Computed values

Within PBEsol, orthorhombic strontium zirconate in Pnma (-0.75% uniaxial strain along [010]) is found to have a volume of 13.6 Å³/atom. In experiments on unstrained SrZrO3 (Pnma), the volume is 13.79 Å³/atom (diffraction).

Within r²SCAN, MoNaO3 in Pm-3m is found to have a volume of 11.6 Å³/atom.

Ni3PtSi4 in Pm (+1.2% uniaxial strain along [001]) was studied in r²SCAN, where its volume equals 12.8 Å³/atom.

SnPdAu2 in C2/m (at 0.5 GPa) was studied in PBEsol, where its volume equals 17.9 Å³/atom.

Within PBE+D3(BJ), Cd2BiCl in R3m is found to have a volume of 34.2 Å³/atom.

CuP2BiSe6 in P-31c (-1.5% uniaxial strain along [11-20]) was studied in PBE+D3(BJ), where its volume equals 23.7 Å³/atom. Experiment gives unstrained CuP2BiSe6 (P-31c) a volume of 24.57 Å³/atom (293 K, diffraction).

Within r2SCAN+D4, ordered AuGaS0.5Se1.5 in P3m1 is found to have a volume of 24.2 Å³/atom.

Within PBE+U, Mn2PdO4 in Pbam is found to have a volume of 11.2 Å³/atom.

hafnium silicate in F-43m was studied in PET-MAD-S 1.6 (machine-learned potential), where its volume equals 22.9 Å³/atom. Experiment gives HfSiO4 (I41/amd) a volume of 10.73 Å³/atom (diffraction).

In3CuS3Te2 in P-62m was studied in PBE, where its volume equals 34.5 Å³/atom.

Within LDA, Si5Ge3Sn2 in R3m (at 0.5 GPa) is found to have a volume of 22.3 Å³/atom.

Within PBE, rock-salt sodium fluoride (+1% uniaxial strain along [110]) is found to have a volume of 13.0 Å³/atom. In the lab, unstrained NaF (Fm-3m) shows a volume of 12.44 Å³/atom (303 K, diffraction).

Within PBEsol, Al8Cu2Ni5Ru in Cmmm is found to have a volume of 12.2 Å³/atom.

Ga3Ta in I4/mmm was studied in PBE, where its volume equals 16.1 Å³/atom. In the lab, it shows a volume of 16.05 Å³/atom (diffraction).

Within r²SCAN, ZrSi2CGe2 in Cm is found to have a volume of 18.0 Å³/atom.

Within PET-OMAD-S (machine-learned potential), LiRuIn2 in Fm-3m is found to have a volume of 16.6 Å³/atom. In experiments on LiRuIn2 (Fm-3m), the volume is 16.69 Å³/atom (diffraction).